* Cu2Zn3 (space group Fdd2, No. 43): hybrid DFT (HSE06) calculated band gap 0.00 eV
* Y2RhNiAl (space group Imm2, No. 44): hybrid DFT (HSE06) calculated band gap 0.00 eV
* Hf3ZrSe4H8 (space group R3m, No. 160): DFT (PBEsol) calculated band gap 0.22 eV
* ordered As2S1.5Te1.5 (space group Cm, No. 8), sheet, 2-layer-thick film: DFT (LDA) (remark: doubtful: the gap is so narrow that the bands may be crossed or inverted) calculated band gap 0.14 eV
* Ta3Mo, (100) film, approx. thickness: 9 Å, orientation: {110} (parent cubic basis), substitution: Cr for outermost Mo: HISS calculated band gap 0.00 eV
* Pt4AuCu (space group P4/mmm, No. 123), (110)-oriented surface, 9.8 Å thick film: vdW-DF3-opt2 calculated band gap 0.00 eV
* AlAsO4 (space group P21), (100) surface, 8.9 Å film: HISS (remark: doubtful: a missing or small moment may come from starting with too little spin, or none) calculated band gap 0.19 eV
* Hf2Ni3CuAl2 (space group P3m1), (11-20) surface, 4.1 Å film: r2SCAN+rVV10 calculated band gap 0.00 eV
* ScNbO4 (space group Cmcm): r2SCANh calculated band gap 4.86 eV; vs experiment: ScNbO4 (monoclinic wolframite-type, P2/c): band gap 4.8 eV (powder, UV-vis diffuse reflectance)
* Y4RuIr2 (space group R-3m, No. 166), (10-11)-oriented surface, 8.1 Å thick film: hybrid DFT (HSE06) calculated band gap 0.00 eV
* TiCo (space group Pnma, No. 62), (100)-oriented surface, 5.2 Å thick film: hybrid DFT (HSE06) calculated band gap 0.00 eV; vs experiment: bulk TiCo (Pm-3m): band gap 0 eV (a metal, no gap)
* Zr3CuP (space group Cmcm): DFT (r2SCAN) calculated band gap 0.00 eV